DFT results

- karrooite (MgTi2O5) in Cmcm, Ca substituting for Ti, 1 in 12: hybrid DFT (HSE06) (remark: doubtful) calculated widest gap near the Fermi level 2.109 eV; vs lab value: undoped MgTi2O5 (Cmcm): band gap = 3.6 eV (298 K)
- silicon disulfide in P2₁/c, monoclinic, point defect Sn(Si), 1 in 12: HISS calculated widest gap near the Fermi level 4.327 eV, calculated gap between filled and empty levels 4.327 eV
- ZnO in P3m1, neutral O interstitial, 30-atom cell: DD-RSH-CAM calculated widest gap near the Fermi level 3.841 eV, calculated gap between filled and empty levels 3.841 eV; vs lab value: undoped ZnO (hexagonal): band gap = 3.3 eV (4 K, direct)
- Ca₄MgSe₅ in R3̄m, rhombohedral, point defect Seᵢ⁰, 40-atom cell: DD-RSH-CAM+SOC calculated widest gap near the Fermi level 2.526 eV, calculated gap between filled and empty levels 2.526 eV
- HgZn₇SeTe₇ in Pm, monoclinic, point defect Se(Te)⁰ (site 7 of 7), 32-atom cell: DD-r²SCANH+SOC calculated widest gap near the Fermi level 1.257 eV, calculated gap between filled and empty levels 1.257 eV
- HgZn₇S₇Te in Pm, monoclinic: hybrid DFT (HSE06) calculated widest gap near the Fermi level 1.469 eV, calculated gap between filled and empty levels 1.469 eV
- BeCd₂Zn₅Te₈ in R3m, rhombohedral: PBE0+SOC calculated widest gap near the Fermi level 2.228 eV, calculated gap between filled and empty levels 2.228 eV
- SrB₂MnO₆ in R3̄, rhombohedral, point defect Se(O), 1 in 24: HISS calculated widest gap near the Fermi level 2.608 eV, calculated gap between filled and empty levels 2.608 eV, net spin moment of the cell 12 μB, largest spin moment on one atom 2.982 μB
- α-lithium magnesium nitride in F4̄3m, cubic, point defect V(N)⁰, 48-atom cell: DD-r²SCANH calculated widest gap near the Fermi level 3.002 eV, calculated gap between filled and empty levels 0.000 eV; vs lab value: undoped LiMgN (alloy, Fm-3m): band gap = 3.3 eV
- Zn3Ga2Sn3N8 in P-4, C substituting for N (next to 1 Ga, 2 Sn and 1 Zn), 6.25% C: hybrid DFT (HSE06) calculated widest gap near the Fermi level 1.101 eV, calculated gap between filled and empty levels 0.000 eV
- Ga₂AlPAs₂ in C2, monoclinic, point defect Ge(Ga) (next to 3 As and 1 P), 1 in 12: optB86b-vdW calculated widest gap near the Fermi level 0.706 eV, calculated gap between filled and empty levels 0.000 eV
- triclinic CaGe₂O₅, point defect Ti(Ge) (site 2 of 3), 1 in 12: DD-r²SCANH calculated widest gap near the Fermi level 6.177 eV, calculated gap between filled and empty levels 6.177 eV
- ordered Rb₀.₅Li₀.₅Cl in P4/nmm, tetragonal, point defect Br(Cl) (4-fold site), 12.5% Br: hybrid DFT (HSE06) calculated widest gap near the Fermi level 5.571 eV, calculated gap between filled and empty levels 5.571 eV
- α-tin selenide in Pnma, orthorhombic, point defect Cl(Se), 6.25% Cl: hybrid DFT (HSE06) calculated widest gap near the Fermi level 0.727 eV, calculated gap between filled and empty levels 0.000 eV; vs lab value: undoped SnSe (Pnma): band gap = 0.9 eV (approximate)
- H₂PbAlO₂F₃ in P1̄, triclinic, point defect Fᵢ⁰, 36-atom cell: MS0 calculated widest gap near the Fermi level 4.289 eV, calculated gap between filled and empty levels 0.451 eV
- LuO₂ in C2/m, monoclinic, point defect Ti(Lu), 1 in 8: CAM-B3LYP calculated widest gap near the Fermi level 1.826 eV, calculated gap between filled and empty levels 0.000 eV, net spin moment of the cell 1 μB, largest spin moment on one atom 0.242 μB